Experimentally, Ga4Ba (I4/mmm) has a volume of 22.48 Å³/atom (diffraction). We ran DFT-PBEsol on Ga4Ba [I4/mmm] and found that its mean atomic volume is 22 A^3/atom.